Calculated properties

Task: estimate the r2SCAN+rVV10 result for η-MgZn2 (P63/mmc).
Answer: enthalpy of formation -0.16 eV atom⁻¹
Measurements on it find a formation enthalpy of -32.7 kJ/mol, or -0.113 eV/atom (298 K, tin solution calorimetry).

Q: What does r2SCAN+rVV10 give for Mg2SeS (P-4m2, no. 115)?
A: The maximum directional lattice thermal conductivity at 300 K from the Boltzmann transport equation with r2SCAN is 21.15 W/(m·K).

Q: What does r2SCAN+rVV10 give for the (100) C8N2F4 surface (C2, no. 5)?
A: The surface energy is 0.09 J/m².

Q: What does r2SCAN give for ZnSb2O4 (P42/mbc)?
A: The incompressibility is 54 GPa.

Task: estimate the r2SCAN result for Na4GaAl2Si3O12Br (Cc, no. 9).
Answer: D_calc 2.65 g/cm3, decomposition energy (negative if stable) 0 meV/atom and atomization energy per atom 5.53 eV atom⁻¹

Q: What does r2SCAN+U give for Ba3Fe2WO9 (P6_3mc, no. 186)?
A: The atomic volume is 13.7 Å3/atom.

Q: What does Meep, on r2SCAN with the gap of HSE06 give for Zn2VO4 (Imma, no. 74)?
A: The wire-grid PER at 193 nm is 17.7 dB and the wire-grid polarizer transmittance at 193 nm is 41 %.

Q: What does r2SCAN+U give for Ca3LaCr2Ti2O12 (P1, no. 1)?
A: The highest magnetic moment on any atom is 2.25 μ_B, the magnetization is 0.00 T and the energy of the lowest non-ferromagnetic order relative to the ferromagnetic state is -11 meV per magnetic atom.

Q: What does r2SCAN give for HoFe2B2 (I4/mmm) (remark: 4f moments left out)?
A: The total magnetic moment per atom is 0.62 μ_B/atom.

Q: What does r2SCAN give for Pd6S (P-31c)?
A: The enthalpy of formation is -0.15 eV atom⁻¹.

Q: What does Boltzmann equation in r2SCAN give for Gd6WO12 (R-3, no. 148)?
A: The off-diagonal fraction κOD/κL at 300 K (BTE, r2SCAN) is 10.94 % and the r2SCAN Boltzmann-equation mean phonon linewidth relative to frequency at 300 K is 2.56 %.

Q: What does r2SCAN give for Li2ZrCl6 (P-31m)?
A: The D_calc is 2.68 g/cm3, the decomposition energy (negative if stable) is 30 meV/atom and the atomization energy per atom is 3.93 eV atom⁻¹.
When Li2ZrCl6 (phase not stated) is measured, the density is 2.5 g/cm³ (298 K).

Q: What does Boltzmann equation in r2SCAN give for Cu2CdSiSe3S (Cm, no. 8)?
A: The off-diagonal fraction κOD/κL at 300 K (BTE, r2SCAN) is 3.17 %, the ratio of κL in the most conductive direction to that in the least conductive at 300 K (Boltzmann transport, r²SCAN) is 1.20, the smallest principal value of the lattice thermal conductivity tensor at 300 K from the Boltzmann transport equation with r²SCAN is 2.94 W/(m·K), the r2SCAN Boltzmann-equation mean phonon linewidth relative to frequency at 300 K is 3.48 % and the mean κ_lat at T = 300 K obtained by solving the phonon Boltzmann equation with r2SCAN force constants is 3.27 W/(m·K).

Task: estimate the r2SCAN result for the (110) La2Mo3O12 surface (C2/c, no. 15).
Answer: surface energy 0.47 J/m²

Task: estimate the r2SCAN result for the (20-1) surface of CaV2O6 (C2/m).
Answer: ionization energy 8.55 eV

Task: estimate the r2SCAN+U result for Ba3Mn2O8 (R-3m, no. 166).
Answer: incompressibility 79 GPa

Q: What does r2SCAN, from the optical spectrum give for Y4ZnSe3 (I4/mmm, no. 139)?
A: The ħω_p (Drude) is 2.45 eV.

Q: What does r2SCAN+U give for Sr2NiMoO6 (I4/m) (remark: without scattering by spins)?
A: The lattice thermal conductivity along the a axis at 300 K from the Boltzmann transport equation with r2SCAN+U is 2.48 W/(m·K), the b-axis lattice thermal conductivity κl at T = 300 K from Boltzmann transport theory at the r²SCAN+U level is 2.48 W/(m·K), the κL along c at 300 K (r2SCAN+U, phonon BTE) is 3.02 W/(m·K), the maximum directional κL at 300 K from the r2SCAN+U phonon Boltzmann transport equation is 3.02 W/(m·K) and the κl,avg (300 K, isotopically pure, BTE, r²SCAN+U) is 2.67 W/(m·K).

Q: What does r2SCAN give for ScHfGe4 (Amm2, no. 38)?
A: The D_calc is 7.88 g/cm3, the decomposition energy (negative if stable) is -7 meV/atom, the atomization energy per atom is 4.87 eV atom⁻¹ and the DOS at the Fermi level is 0.26 per eV per atom.

Task: estimate the r2SCAN+rVV10 result for ZnAlAsSe (Cc, no. 9).
Answer: enthalpy of formation -0.69 eV atom⁻¹

Q: What does r2SCAN give for CaCdW2O8 (I-4)?
A: The shear modulus of elasticity is 31 GPa and the tensile modulus is 84 GPa.

Task: estimate the r2SCANh result for tetragonal AgInS2.
Answer: total magnetic moment per atom 0.00 μ_B/atom

Task: estimate the r2SCAN+rVV10 result for Zn3MnS4 (P3m1, no. 156).
Answer: atomic volume 19.8 Å3/atom

Q: What does r2SCAN+rVV10 give for BiS2 (C2/m, no. 12)?
A: The BTE-calculated LTC along the a axis at 300 K using r2SCAN is 1.64 W/(m·K), the b-axis κl at T = 300 K obtained by solving the BTE with the r²SCAN functional is 2.52 W/(m·K), the phonon thermal conductivity along the c axis at 300 K from r2SCAN Boltzmann transport calculations is 1.13 W/(m·K), the r2SCAN BTE mean free path Λ50 at 50% thermal conductivity accumulation at 300 K is 20.3 nm, the r2SCAN-BTE orientationally averaged lattice thermal conductivity at 300 K in the isotopically pure limit is 1.63 W/(m·K) and the four-phonon scattering rate of heat-carrying phonons normalized to their total rate at 300 K (Boltzmann equation, r2SCAN functional) is 12.0 %.